In experiments on Fe3(PO4)2(OH)3 (Pbcn), the volume is 9.81 Å³/atom (diffraction). Calculations on Fe$_3$(PO$_4$)$_2$(OH)$_3$ in Pbcn, No. 60 with r2SCAN+U yield a volume of 10 Å³/atom.

Calculations on ZrOTe in P4/nmm with r2SCAN yield a volume of 21 Å³/atom.

With r2SCAN, we obtain for FeCu$_3$Al$_6$ in P3m1, No. 156 a spin polarisation of the current, negative for the minority spin of 0.00 %, a lowest plasma frequency of any direction of 1.83 eV, a highest plasma frequency of any direction of 4.09 eV, a resistivity times mean free path of 22.9 10⁻¹⁶ Ω m², a resistivity times mean free path, along the best axis of 17.3 10⁻¹⁶ Ω m² and a resistivity times mean free path, along the worst axis of 66.7 10⁻¹⁶ Ω m².

With r2SCAN+rVV10, we obtain for SrSiTeO$_6$(2$\bar{1}$$\bar{1}$2) in P312, No. 149 a surface energy of 1.2 J/m2.

Calculations on Rb$_2$(SH)I in P2$_1$/m, No. 11 with evGW0 yield a theoretical band gap of 6.4 eV.

With r2SCAN, we obtain for Li2SrCoO4 in I-42m a volume of 12 Å³/atom.

With r2SCAN, we obtain for Pd$_2$Cu$_5$ in C2/c, No. 15 a bulk modulus of 168 GPa.

With r2SCAN, we obtain for AgPd$_2$PtS$_4$ in P4$_2$/m, No. 84 a formation energy of -0.4 eV/atom.

Calculations on NaYO2 in C2/c with r2SCAN yield a depth of the self-trapped electron's level of 0.99 eV, an electron self-trapping energy of 0.24 eV and a depth of the level of an electron self-trapped on Y of 0.99 eV.

With r2SCAN+rVV10, we obtain for Sc5GeS5 in C2/m a shear modulus of 60 GPa and a Young's modulus of 146 GPa.

With r2SCAN, we obtain for Sc2Ir5BeB2 in P4/mbm a shear modulus of 132 GPa and a Young's modulus of 337 GPa.

Calculations on In$_2$SiTe in I$\bar{4}$2d, No. 122 with the study of doping limits (r2SCAN+rVV10, against HSE06's band edges) yield a p-type doping limit above the valence-band top of 0.39 eV and a n-type doping limit below the conduction-band bottom of -0.095 eV.

Calculations on LaIrGe$_3$(110) in I4mm, No. 107 with r2SCAN yield a work function of 4.0 eV.

Calculations on Cu$_3$VO$_6$ in Cmc2$_1$, No. 36 with r2SCAN yield a volume of 12 Å³/atom.

With r2SCAN, we obtain for Al$_{10}$Ge$_2$O$_{19}$ in Cmc2$_1$, No. 36 (remark: or more) a hole mass in the heaviest direction of 50 mₑ.

With r2SCAN, we obtain for K$_3$Al$_2$As$_3$ in P2$_1$/m, No. 11 a theoretical band gap of 1.8 eV.